* AgIr2Cr (space group P4/mmm): DFT-r2SCAN ΔE_f -0.1 eV per atom
* Sn2Cu3O5 (space group C2/m): r2SCAN+rVV10 V/N 12 A^3/atom
* Mo3Ni2Cl14 (space group P-1): derived from the RPA on the spins' coupling (on r2SCAN+U's orbitals) ΔE_RPA = E(FM) − E(lowest antiparallel order) 107 meV per magnetic atom
* orthorhombic κ-Ga2O3, NSP calculation: DFT-r2SCAN ΔE_f -2.1 eV per atom; vs experiment: Ga2O3 (β, C2/m): formation enthalpy -260.3 kcal/mol (298 K)
* Mg3B2N4 (space group Ccce): DFT-r2SCAN ΔE_f -1.1 eV per atom
* Ta5Ge (space group P2_1/m): DFT-r2SCAN magnetic moment 0.0 Bohr magnetons per atom
* CoYGe (space group P-62m): DFT-r2SCAN (remark: the magnetic order is undecided) magnetic moment 0.0 Bohr magnetons per atom
* PtBiO4 (space group Pbcn): r2SCAN+rVV10 density 9.83 g/cm3, decomposition energy ΔE_d (compound minus competing phases) 78 meV per atom, cohesive energy 4.27 eV per atom, total density of states (TDOS) at E_F 0.24 per eV per atom
* VYGe (space group I4/mmm): DFT-r2SCAN incompressibility 88 GPa
* Ru3Se5F2 (space group Pca21): r2SCAN+rVV10 largest local moment 1.92 μ_B, spontaneous magnetization 0.02 T, absolute DOS spin polarization at E_F 58 %, energy by which FM order is favored over the best competing order -23 meV per magnetic atom
* NbO2 (space group P2_1/c), NSP calculation: DFT-r2SCAN density 5.90 g/cm3, cohesive energy 6.83 eV per atom; vs experiment: NbO2 (I41/a): density 5.9 g/cm³ (single crystal, 293 K); NbO2 (tetragonal, I41/a): cohesive energy 6.9272 eV per atom (0 K)
* Mn2GeVTe2 (space group Cmcm): r2SCAN+rVV10 largest local moment 3.95 μ_B, spontaneous magnetization 0.96 T, absolute DOS spin polarization at E_F 11 %, energy by which FM order is favored over the best competing order 29 meV per magnetic atom
* Bi2O3 (space group Fdd2): DFT-r2SCAN ΔE_f -1.1 eV per atom; vs experiment: Bi2O3 (P21/c): formation enthalpy -573.9 kJ/mol
* La2Ge2VN5 (space group P-4): DFT-r2SCAN ΔE_f -1.0 eV per atom
* AlMn4Ti3H (space group I-4m2): DFT-r2SCAN ΔE_f -0.2 eV per atom
* TiCuBiO4 (space group Cmme): r2SCAN+rVV10 ΔE_f -2.0 eV per atom
* CrCoAl2 (space group P4/mmm), (103) surface: DFT-PBEsol surface energy per unit area 2.1 J m⁻²
* NiCa4O5 (space group R-3m): r2SCAN+U magnetic moment 0.0 Bohr magnetons per atom
* CuCs2O2 (space group P6/mmm): r2SCAN+U+rVV10 V/N 30 A^3/atom; vs experiment: CuCs2O2 (I4/mmm): volume 23.03 Å³/atom (diffraction)
* VNbO4F2 (space group P-1): r2SCAN+rVV10 density 4.27 g/cm3, decomposition energy ΔE_d (compound minus competing phases) 51 meV per atom, cohesive energy 5.96 eV per atom
* Rh3Pt2O7 (space group P3): DFT-r2SCAN ΔE_f -0.7 eV per atom
* Mn4HTe2Br3 (space group P2_1): DFT-HSE06 mean altermagnetic spin-splitting energy calculated with the HSE06 hybrid functional 0.406 eV
* MoFe3O6 (space group Ia-3), (211) slab: DFT-r2SCAN surface energy per unit area 1.0 J m⁻²
* Zr2Sb2O7 (space group Cc): DFT-HSE06 theoretical bandgap energy 4.0 eV